First-principles data

Crystal & Symmetry & Case & experimental value & Functional & Volume [Å³ per atom] \\
\hline
PdCd15Ge8Si8P32 & I-4 & - & - & r2SCANh & 21.5 \\
Ta2N3 & C2/m & no spin & - & r2SCAN & 11.9 \\
Na2BiSbO6 & R3 & - & - & r2SCAN & 13.6 \\
Ba2CaZn2 & I4/mmm & - & - & r2SCAN & 35.1 \\
K2BiS2 & P21/c & - & - & r2SCAN+rVV10 & 32.2 \\
La2VReSb2O12 & P21/m & - & - & r2SCAN & 17.3 \\
V3B4S & P-6m2 & - & - & r2SCAN & 9.0 \\
Hf12TlPbGe4C6 & P-6 & - & - & r2SCAN & 16.6 \\
Mg29Hf6BiN4 & P3m1 & - & - & r2SCAN & 20.7 \\
orthorhombic germanium(II) sulfide & - & - & volume 20.48 Å³/atom (diffraction) & rev-vdW-DF2 & 20.9 \\
Fe9Al & P4/mmm & - & - & r2SCAN & 11.9 \\
Th4Os3 & I-43d & - & - & r2SCAN & 24.8 \\
beta-trilithium nitride & P63/mmc & - & Li3N (P6/mmm): volume 11.36 Å³/atom (diffraction) & HSE06 & 8.3 \\
Hf2N2Te & P-3m1 & - & - & r2SCAN+rVV10 & 16.2 \\
Ac5InAs4 & Cmcm & - & - & r2SCAN+rVV10 & 33.7 \\
CsMn2NbWSi8O24 & P2 & - & - & r2SCAN & 14.1 \\
CsNa4Ca2Lu9O18 & C2/m & - & - & r2SCAN & 15.6 \\
KMg2RhSb3O11(OH) & P-1 & - & - & r2SCAN & 12.2 \\
Sr7Cu16CdO24 & P2/m & - & - & r2SCAN+U & 13.0 \\
HgTe (mercury(II) telluride) & Pnnm & - & HgTe (F-43m): volume 33.85 Å³/atom (diffraction) & r2SCAN+rVV10 & 33.1 \\
orthorhombic barium difluoride & Pnma & - & BaF2 (Fm-3m): volume 19.86 Å³/atom (diffraction) & r2SCAN & 17.9 \\
Ge2MoO6 & C2/c & - & - & r2SCAN+U & 13.2 \\
ordered Ba0.75Sr0.25Ag2SiS4 & F222 & - & - & r2SCAN+rVV10 & 22.4 \\
Y2PtSb2 & R3m & - & - & r2SCAN & 26.7 \\